Compound; Symmetry; System; Theory; Remark; Result; lab value
MgGa2SSe3; P1; -1% uniaxial strain along [001]; HSE; -; "calculated direct gap Eg,dir 3.089 eV; E(ε) − E(0) 0.426 meV per atom; stress along the uniaxial loading direction (positive for tension) -0.534 GPa"; -
ordered Cd0.2Zn0.8Se0.2Te0.8; Imm2; -; r2SCANh; -; calculated direct gap Eg,dir 2.075 eV; -
ordered MgS0.25Se0.5Te0.25; Pmm2; at 2 GPa; HSE06@PBE; -; calculated direct gap Eg,dir 2.847 eV; -
InAl4As4Sb; I-4m2; +2.4% biaxial strain in the (001) plane, other dimensions held; GGA-PBEsol; -; calculated direct gap Eg,dir 0.679 eV; -
Ge2Bi2Te5; Cm; -; MGGAC; -; calculated direct gap Eg,dir 0.688 eV; -
tiemannite (HgSe); -; -; SCAN0; -; calculated direct gap Eg,dir 0.447 eV; band gap 0.0 eV (zero-gap material)
Sr3V2O8; R-3m; +1.5% biaxial strain in the (0001) plane; r2SCAN-L; -; calculated direct gap Eg,dir 3.969 eV; unstrained Sr3V2O8 (R-3m): band gap 3.45 eV (powder, 295 K, UV-visible diffuse reflectance)
TlSrF3; Pm-3m; on the lattice of TlYbF3; GGA-PBEsol; -; calculated direct gap Eg,dir 4.203 eV; -
Ca2NiN2; C2/m; +0.5% uniaxial strain along [010]; HISS; doubtful; calculated direct gap Eg,dir 0.889 eV; -
TlAlO2; Ima2; on the lattice of TlGaO2; HSE; -; calculated direct gap Eg,dir 3.926 eV; -
AlB5N6; P3m1; at 9 GPa; GW (G0W0@PBE); -; calculated direct gap Eg,dir 6.229 eV; -
delafossite YCuO2; R-3m; +2% biaxial strain in the (0001) plane; HSE; -; "calculated direct gap Eg,dir 4.015 eV; harmonic average of the effective mass of holes over crystal directions 2.588 mₑ; E(ε) − E(0) 7.069 meV per atom; ⟨σ∥⟩ (tension positive) 3.911 GPa"; -
ordered AlGaS0.5Se2.5; Cm; -; PBE0; -; calculated direct gap Eg,dir 2.037 eV; -
Y2S2Se; R-3m; -; CAM-B3LYP; -; calculated direct gap Eg,dir 6.696 eV; -
AgAlS2; R3m; -; GGA-PBEsol; -; calculated direct gap Eg,dir 1.740 eV; AgAlS2 (I-42d): band gap 3.19 eV (the energy of the direct band-edge exciton, at 300 K, by thermoreflectance spectroscopy, on a single crystal)
ordered MgS0.25Se0.25Te0.5; P-4m2; -; HSE; -; calculated direct gap Eg,dir 2.718 eV; -
In6AlAs2Sb5; Cm; -; HSE; -; calculated direct gap Eg,dir 0.395 eV; -
SrMgSi; Pnma; +2% uniaxial strain along [100]; revM11; -; calculated direct gap Eg,dir 4.382 eV; -
CaZnPH; R-3m; -; HSE; -; "calculated direct gap Eg,dir 3.023 eV; harmonic average of the effective mass of holes over crystal directions 0.306 mₑ"; -
Sr2CaHf3O9; Pm; -; r2SCAN+D3(BJ); -; calculated direct gap Eg,dir 4.848 eV; -
BaLuCuS3; Cmcm; -; r²SCAN; -; calculated direct gap Eg,dir 1.571 eV; -
Ti3Si4C7; R3m; -; HSE; -; calculated direct gap Eg,dir 1.974 eV; -
LaNa2BiS4; P2/m; on the lattice of LaAg2BiS4; HSE; -; calculated direct gap Eg,dir 2.841 eV; -
chalcopyrite CuGaTe2; -; +1% uniaxial strain along [110]; WC; -; calculated direct gap Eg,dir 0.221 eV; unstrained CuGaTe2 (I-42d): band gap 1.2 eV
GaAl2P3; Cc; +2% uniaxial strain along [100], other dimensions held; DD-PBE0; -; calculated direct gap Eg,dir 2.582 eV; -
ordered SnSe0.25S0.75; Pm; -2.4% biaxial strain in the (010) plane; HSE; -; calculated direct gap Eg,dir 0.971 eV; SnSe0.25S0.75 (alloy, orthorhombic, Pnma): smallest direct gap 1.2 eV (film, UV-Vis transmission)
C12H6N2O2S; P21/c; at 2 GPa; r2SCAN+D4; -; calculated direct gap Eg,dir 2.335 eV; -
alpha-As2Te3; C2/m; -0.8% biaxial strain in the (100) plane; r2SCAN+D3(BJ); -; calculated direct gap Eg,dir 0.670 eV; unstrained As2Te3 (C2/m): band gap 1.0 eV (298 K)
CdZn5Te6; P3m1; -; HSE; -; calculated direct gap Eg,dir 1.875 eV; -
Li3PO4; P-43m; -; HSE; -; "calculated direct gap Eg,dir 8.366 eV; median of the optical transition energies 15.45 eV"; Li3PO4 (γ, Pnma): band gap 8.0 eV (single crystal)
C13H9NSe; P2_12_12_1; at 1 GPa; r2SCAN+D4; -; calculated direct gap Eg,dir 2.512 eV; -
C5H4N2O3Te2; P-1; at 2 GPa; r2SCAN-L; -; calculated direct gap Eg,dir 1.889 eV; -